With r2SCAN, we obtain for a substitutional germanium impurity at the molybdenum site (6-fold site) in Mo$_3$B$_2$ in No. 127 (x_Ge = 16.7%) an a-axis length of 6.015 Å, a c-axis lattice parameter of 3.190 Å, an average distance from the impurity site to the 6 nearest atoms of 2.438 Å and a volume change per atom of 0.709 %.
With r2SCAN, we obtain for a substitutional chlorine impurity at the oxygen site in Ba$_6$Ge$_2$O in No. 14 (substituted fraction x = 1/4) an a-axis length of 7.544 Å, a b-axis lattice constant of 8.620 Å, a c-axis lattice parameter of 13.35 Å, an average distance from the impurity site to the 6 nearest atoms of 3.176 Å and a volume change per atom of 4.718 %.
Calculations on a substitutional lithium impurity at the gold site (8-fold site) in MgAu$_6$ in No. 123 (substituted fraction x = 1/24) with r2SCAN yield an a-axis length of 4.001 Å, a c-axis lattice parameter of 8.147 Å, an average distance from the impurity site to the 8 nearest atoms of 2.765 Å and a volume change per atom of -0.730 %.
Calculations on a substitutional cadmium impurity at the mercury site (site 4 of 4) in Hg$_4$Zn$_2$Se$_3$Te$_3$ in No. 6 (substituted fraction x = 1/8) with r2SCAN yield an a-axis length of 7.609 Å, a b-axis lattice constant of 4.377 Å, a c-axis lattice parameter of 10.80 Å, an average distance from the impurity site to the 4 nearest atoms of 2.776 Å and a volume change per atom of -0.053 %.
Calculations on MgLa$_2$Co$_2$ in No. 12 with r2SCAN yield an a-axis length of 9.664 Å, a b-axis lattice constant of 5.795 Å, a c-axis lattice parameter of 4.418 Å, a ρ of 6.337 g/cm3, an average nearest-neighbor distance of 2.674 Å and a β (conventional cell) of 117.2 degrees.
Calculations on a substitutional selenium impurity at the phosphorus site in K$_2$AuP in No. 63 (substituted fraction x = 1/8) with r2SCAN yield an a-axis length of 9.747 Å, a b-axis lattice constant of 7.512 Å, a c-axis lattice parameter of 6.138 Å, an average distance from the impurity site to the 2 nearest atoms of 2.733 Å and a volume change per atom of 0.131 %.
With PBEsol, we obtain for a substitutional gold impurity at the rhodium site (site 4 of 5) in VFeRh$_{14}$ in No. 123 (substituted fraction x = 1/28) an a-axis length of 5.349 Å, a c-axis lattice parameter of 7.520 Å, an average distance from the impurity site to the 12 nearest atoms of 2.697 Å and a volume change per atom of 0.830 %.
Calculations on tetragonal Rh₂NdB₂C in I4/mmm with PBEsol yield an a-axis length of 3.793 Å, a c-axis lattice parameter of 10.24 Å, a ρ of 8.647 g/cm3, an average nearest-neighbor distance of 1.921 Å and a shortest nearest-neighbor distance of 1.498 Å.
Calculations on Fe4RhPd4 in I4/mmm with r2SCAN yield an a-axis length of 7.863 Å and a c-axis lattice parameter of 4.029 Å.
Calculations on lacunar spinel Ti$_4$GaS$_8$ with r2SCAN yield an a-axis length of 9.969 Å.
With r2SCAN, we obtain for TaSnSe$_2$ in No. 194 an a-axis length of 3.436 Å and a c-axis lattice parameter of 18.47 Å. Experimentally, TaSnSe2 (P63/mmc) has a = 3.42, c = 18.38 Å (powder X-ray diffraction).
With HSE06, we obtain for Cd$_3$HgSe$_4$ in No. 8 an a-axis length of 7.537 Å, a b-axis lattice constant of 4.354 Å, a c-axis lattice parameter of 14.42 Å, a ρ of 6.087 g/cm3, an average nearest-neighbor distance of 2.663 Å and an average distance from Cd to its 4 nearest neighbors of 2.662 Å.
Calculations on a substitutional oxygen impurity at the nitrogen site (5-fold site) in Ca$_3$MnN$_3$ in No. 63 (substituted fraction x = 1/12) with HSE06 yield an a-axis length of 8.454 Å, a b-axis lattice constant of 10.13 Å, a c-axis lattice parameter of 4.994 Å, a mean nearest-neighbor distance d$_{NN}$ of the dopant site of 1.960 Å and a volume change per atom of 0.215 %.
With r2SCAN, we obtain for a substitutional silver impurity at the aluminum site in D0c Pt$_3$Al (substituted fraction x = 1/8) an a-axis length of 5.522 Å, a c-axis lattice parameter of 7.785 Å, an average distance from the impurity site to the 12 nearest atoms of 2.814 Å and a volume change per atom of 0.577 %.
Calculations on Ru$_2$Co$_5$ in No. 166 with r2SCAN yield an a-axis length of 2.584 Å, a c-axis lattice parameter of 43.23 Å, a ρ of 9.899 g/cm3, an average nearest-neighbor distance of 2.511 Å and a shortest nearest-neighbor distance of 2.481 Å.
With r2SCAN, we obtain for a substitutional zirconium impurity at the scandium site in ScFe$_2$CP in No. 63 (substituted fraction x = 1/6) an a-axis length of 3.489 Å, a b-axis lattice constant of 10.20 Å, a c-axis lattice parameter of 6.476 Å, an average distance from the impurity site to the 4 nearest atoms of 2.422 Å and a volume change per atom of 0.161 %.
With HSE06, we obtain for Li2GeF6 in P42/mnm an a-axis length of 4.598 Å, a c-axis lattice parameter of 8.827 Å, a ρ of 3.568 g/cm3, an average nearest-neighbor distance of 1.852 Å and a shortest nearest-neighbor distance of 1.800 Å.
With HSE06, we obtain for Ba2Si3O8 in P21/c an a-axis length of 12.53 Å, a b-axis lattice constant of 4.707 Å, a c-axis lattice parameter of 13.99 Å, a ρ of 3.927 g/cm3, an average nearest-neighbor distance of 1.769 Å and a β (conventional cell) of 93.44 degrees. Experimentally, Ba2Si3O8 (P21/c) has a = 12.477, b = 4.685, c = 13.943 Å (powder XRD, on the paper's own axes) and a density of 3.93 g/cm³.
With r2SCAN, we obtain for a substitutional germanium impurity at the silicon site (next to 3 Co, 5 Hf and 1 Si) in Hf$_2$CoSi$_2$ in No. 12 (substituted fraction x = 1/12) an a-axis length of 9.766 Å, a b-axis lattice constant of 3.859 Å, a c-axis lattice parameter of 9.325 Å, an average distance from the impurity site to the 9 nearest atoms of 2.611 Å and a volume change per atom of 0.533 %.
Calculations on a substitutional iridium impurity at the calcium site (site 1 of 2) in Ca$_3$V$_2$O$_8$ in No. 12 (substituted fraction x = 1/12) with HSE06 yield an a-axis length of 10.19 Å, a b-axis lattice constant of 5.506 Å, a c-axis lattice parameter of 6.572 Å and a volume change per atom of 0.394 %.
With r2SCAN, we obtain for SnHg$_3$S$_4$ in No. 121 an a-axis length of 6.070 Å and a c-axis lattice parameter of 12.07 Å.
Calculations on As substituting for Se (next to 6 Pb) in MgPb5SSe5 in P2/m (1 in 10) with r2SCAN yield an a-axis length of 7.377 Å, a b-axis lattice constant of 4.233 Å, a c-axis lattice parameter of 10.46 Å, an average distance from the impurity site to the 6 nearest atoms of 2.972 Å and a volume change per atom of -1.252 %.
With r2SCAN, we obtain for a substitutional cadmium impurity at the gold site in AuCu in No. 166 (substituted fraction x = 1/16) an a-axis length of 2.835 Å, a c-axis lattice parameter of 12.82 Å, an average distance from the impurity site to the 12 nearest atoms of 2.775 Å and a volume change per atom of 0.381 %.
With r2SCAN, we obtain for Cd4ZnSeTe4 in R3m an a-axis length of 4.511 Å, a c-axis lattice parameter of 55.46 Å, a ρ of 5.629 g/cm3, an average nearest-neighbor distance of 2.727 Å and a shortest nearest-neighbor distance of 2.646 Å.
With r2SCAN, we obtain for a substitutional lead impurity at the indium site (site 2 of 2) in In$_4$GaAlN$_6$ in No. 146 (substituted fraction x = 1/8) an a-axis length of 5.952 Å, a c-axis lattice parameter of 16.60 Å, an average distance from the impurity site to the 4 nearest atoms of 2.351 Å and a volume change per atom of 1.843 %.
Calculations on a substitutional chromium impurity at the gallium site in hexagonal InGaO$_3$ (substituted fraction x = 1/6) with r2SCAN yield an a-axis length of 3.327 Å, a c-axis lattice parameter of 12.03 Å, an average distance from the impurity site to the 5 nearest atoms of 1.950 Å and a volume change per atom of 0.284 %.
With r2SCAN, we obtain for a substitutional copper impurity at the platinum site (next to 12 Pt) in MgPt$_7$ in No. 225 (substituted fraction x = 1/28) an a-axis length of 7.851 Å, an average distance from the impurity site to the 12 nearest atoms of 2.747 Å and a volume change per atom of -0.651 %.
With rVV10, we obtain for a substitutional chromium impurity at the vanadium site (site 1 of 2) in W$_2$V$_2$S$_7$Se in No. 1 (substituted fraction x = 1/4) an a-axis length of 3.224 Å, a b-axis lattice constant of 5.581 Å, a c-axis lattice parameter of 12.69 Å, an average distance from the impurity site to the 6 nearest atoms of 2.362 Å and a volume change per atom of -0.958 %.
Calculations on PbB$_2$ZrO$_6$ in No. 148 with HSE06 yield an a-axis length of 5.063 Å and a c-axis lattice parameter of 16.85 Å.
With r2SCAN, we obtain for MgY$_2$CoC in No. 123 an a-axis length of 5.081 Å and a c-axis lattice parameter of 3.652 Å.
Calculations on Ru$_2$IrCo$_4$ in No. 160 with PBEsol yield an a-axis length of 2.596 Å, a c-axis lattice parameter of 43.15 Å, a ρ of 12.47 g/cm3, an average nearest-neighbor distance of 2.490 Å and a shortest nearest-neighbor distance of 2.427 Å.
With rVV10, we obtain for a substitutional bismuth impurity at the selenium site in TeSeF in No. 2 (substituted fraction x = 1/12) an a-axis length of 3.803 Å, a b-axis lattice constant of 6.091 Å, a c-axis lattice parameter of 6.912 Å, an average distance from the impurity site to the 2 nearest atoms of 2.432 Å and a volume change per atom of 2.031 %.